DFT results

Crystal, Symmetry, System, Functional, Remark, Result, expt.
CuOTeY, "P4/nmm, no. 129", -, PBEsol, without LO-TO splitting, highest Γ-point phonon frequency 490 cm^-1, -
ordered Cd₀.₅Mg₀.₅S₀.₂₅Te₀.₂₅Se₀.₅, "Amm2, no. 38", -, GLLB-SC, -, m_e* 0.19 m_e, -
AuRhSc₂, "P4/mmm, no. 123", -, HSE06, "doubtful: differences from other cells or methods may come from unequal k-meshes, smearings or other settings", average DOS within approximately ±0.2 eV of the Fermi level 0.387 states/eV per atom, -
AgBi₂Ni, "P3̄m1, no. 164", -, PET-OMat-S (machine-learned potential), -, maximum phonon frequency at Γ (simulation cell) 172.8 cm^-1, -
Mo₂NbSi₂, "P4/mbm, no. 127", -, LDA, -, formation energy from the elements -0.41 eV/atom, -
rock-salt SrO, Fm-3m, at 8 GPa, HSE06@PBE, -, calculated bandgap energy 4.99 eV, SrO (Fm-3m) at ambient pressure: band gap 5.7 eV
Ca₂O₇Sn₂Sr, "I4/mmm, no. 139", -, WC, -, hole eff. mass (directional harmonic avg.) 1.188 m_e, -
ordered ZnS₀.₅Se₀.₅, "P3m1, no. 156", -, RS-DDH, -, calculated bandgap energy 2.69 eV, -
CaMn₂O₈, "P3̄m1, no. 164", -, vdW-DF2, without LO-TO splitting, highest Γ-point phonon frequency 941 cm^-1, -
Br₃ClCsOV, "P1, no. 1", -, PBEsol, doubtful, static ε_r 8.1, -
boron nitride (BN), "F4̄3m, no. 216", +2.4% (110) biaxial strain, DD-r²SCANH, -, calculated minimum direct energy gap 10.68 eV, "BN (hexagonal (h-BN), P63/mmc): smallest direct gap 6.4 eV (film, 300 K, photocurrent spectroscopy)"
perovskite gadolinium scandate, -, "under uniaxial strain of -3% in the [001] direction, other dimensions fixed", r2SCAN, without LO-TO splitting, highest Γ-point phonon frequency 690 cm^-1, "unstrained GdScO3 (Pnma): highest zone-centre phonon 669 cm⁻¹ (single crystal, polarized Raman scattering at room temperature)"
Sb₂Sc₃, "R3̄m, no. 166", -, PBEsol, -, cell volume per atom 24.8 Å³/atom, -
K₃Se₄V, "I4̄3m, no. 217", -, TM, -, m_e* 1.05 m_e, -
ordered In₀.₆Al₀.₄As₀.₆Sb₀.₄, "R3m, no. 160", -, PBEsol, -, lowest zone-centre optic mode frequency (negative when imaginary) 27.88 cm^-1, -
Sr4GeSe5, I4, -, HSEsol, -, calculated bandgap energy 2.88 eV, -
MgNiPdSc, "F4̄3m, no. 216", -, PBEsol, -, formation energy from the elements -0.56 eV/atom, -
InLiMn₂Sn₂, "Imma, no. 74", -, r2SCAN, doubtful: two programs disagree under PBEsol, net spin moment 1.30 Bohr magnetons per atom, -
CoCu₇, "Fmmm, no. 69", -, r2SCAN, -, average DOS within approximately ±0.4 eV of the Fermi level 0.359 states/eV per atom; maximum phonon frequency at Γ (simulation cell) 268.2 cm^-1; maximum local spin moment 1.904 μB, -
ordered In₀.₆Al₀.₄P₀.₈Sb₀.₂, "R3m, no. 160", -, PBEsol, -, formation energy from the elements -0.23 eV/atom, -
L10 AuCu, P4/mmm, +2% uniaxial strain along [110], rVV10+SOC, -, average DOS within approximately ±0.2 eV of the Fermi level 0.321 states/eV per atom; average Fermi velocity 9.458 10⁵ m/s; strain energy E_s 0.387 meV per atom; stress along the uniaxial loading direction (positive for tension) -0.138 GPa, -
Nb3Sb, Pm-3n, -, r2SCAN, -, room-temperature resistivity 66.2 μΩ·cm, "resistivity 72 μΩ cm (single crystal, 300 K, four-probe ac)"
N₂ScZr, "P4/mmm, no. 123", -, HSE06, without LO-TO splitting, highest Γ-point phonon frequency 523 cm^-1, -
wurtzite indium antimonide, -, -3% (0001) biaxial strain, r2SCAN, -, "lowest zone-centre optic mode frequency (negative when imaginary) 29.35 cm^-1; lattice thermal conductivity at 300 K, averaged over x, y and z 12.57 W m⁻¹ K⁻¹; basal-plane (⊥ c) lattice thermal conductivity at T = 300 K 11.97 W m⁻¹ K⁻¹; κ_ph ∥ c at 300 K 13.77 W m⁻¹ K⁻¹; orientation-averaged phonon thermal conductivity at 300 K for isotopically pure material 12.63 W m⁻¹ K⁻¹", "InSb (F-43m): thermal conductivity 0.16 W/(cm K), or 16 W/(m K) (300 K, lattice part, n-type); unstrained InSb (F-43m): thermal conductivity 0.166 W/(cm K), or 16.6 W/(m K) (298 K); unstrained InSb (sphalerite, F-43m): thermal conductivity 16 W/(m K) (300 K)"
Ba₂O₆PbSn₃, "P1, no. 1", -, r2SCAN, -, static ε_r 13.3, -
ordered Ba₀.₅Sr₀.₅PtO₃, "Amm2, no. 38", -, LDA, doubtful, hole eff. mass (directional harmonic avg.) 1.902 m_e, -
GaSiZr₄, "I422, no. 97", -, MACE-MPA-0 (machine-learned potential), -, G_VRH 59.03 GPa; Young's modulus E in the Hill approximation 149.7 GPa; elastic stiffness c11 167.3 GPa; elastic stiffness c12 92.31 GPa; elastic stiffness c13 74.02 GPa; elastic stiffness c33 156.3 GPa, -
alpha-ThSi2-type lanthanum digermanide, "I4₁/amd, no. 141", -, LDA, -, average DOS within approximately ±0.2 eV of the Fermi level 0.339 states/eV per atom, -
PdPtNi2GeSi, P4mm, -0.8% uniaxial strain along [110], r2SCAN, -, average DOS within approximately ±0.2 eV of the Fermi level 0.167 states/eV per atom; strain energy E_s 0.644 meV per atom; stress along the uniaxial loading direction (positive for tension) -1.947 GPa, -
Ga2AlPAs2, I-4m2, at 2 GPa, HSE06, -, calculated minimum direct energy gap 2.244 eV, -
NNbO₂Pb, "I4cm, no. 108", -, PBEsol, -, "orientationally averaged electronic relative permittivity ε_r,∞ 8.663; n_∞ (orientational average) 2.943", -
AuGeLaY, "Amm2, no. 38", in the LaYRhGe lattice, PBEsol, doubtful, average distance from each atom to its closest neighbor 2.742 Å; mean distance d_avg of the 3 nearest atoms from the Au site 2.715 Å, -